Calculated properties

formula; space group; case; observed; method; remark; result
Ge4SSe3; Pm; -; -; GW (G₀W₀@PBEsol); -; calculated direct gap Eg,dir 1.293 eV
A7 elemental antimony; -; -; -; PBEsol; doubtful; "D(E) averaged from about 0.2 eV below to about 0.2 eV above EF 0.073 states/eV per atom; structural energy difference relative to the Pm-3m form -47.31 meV atom⁻¹"
Ti4MoN5 (titanium molybdenum nitride); R-3m; -1% equibiaxial strain in (0001); -; PET-OMat-S (machine-learned potential); -; "elastic strain energy 2.406 meV atom⁻¹; mean in-plane stress σ∥ (positive = tensile) -4.030 GPa"
In; I4/mmm; -; volume 26.14 Å³/atom (diffraction); PBE; -; volume per atom 27.5 A^3/atom
Li2TaNbO6 (lithium tantalum niobium oxide); R-3; uniaxial strain ∥ [0001]: +1.6%; -; MACE-MPA-0 (machine-learned potential); -; volume per atom 11.1 A^3/atom
TaNb3P4 (tantalum niobium phosphide); C2; +2% strain along [100], no Poisson relaxation; -; PET-OMAD-S (machine-learned potential); -; "elastic strain energy 7.369 meV atom⁻¹; uniaxial stress σ (positive in tension) 7.434 GPa"
Ti-Cu-Al compound Ti3CuAl2; P2/m; -; -; PET-OMat-S (machine-learned potential); -; volume per atom 15.5 A^3/atom
BaSrRu2O6 (barium strontium ruthenium oxide); Amm2; -0.5% equibiaxial strain in (010); -; LDA; -; D(E) averaged from about 0.2 eV below to about 0.2 eV above EF 0.580 states/eV per atom
shandite-type Pb2Pd3S2; -; -; -; SCAN; -; calculated electronic band gap 0.00 eV
La-Li-In compound LaLi2In; Fm-3m; at p = 1 GPa; -; PBEsol; -; "lattice constant a 6.977 angstrom; volumetric mass density 5.233 g/cc; mean distance to the closest neighbouring atom 3.021 angstrom; shortest In–neighbor distance in the first coordination shell 3.021 angstrom; distance from indium to the furthest atom in its first coordination sphere 3.021 angstrom; dilatation ΔV/V -2.202 %"
NbTiGeSi3; C2; uniaxial strain ∥ [100]: -0.5%; -; r²SCAN; doubtful: it includes the strain energy of another functional's geometry; elastic strain energy 1.339 meV atom⁻¹
NbO4 (niobium oxide); P4/mcc; -; -; PBE; -; volume per atom 10.8 A^3/atom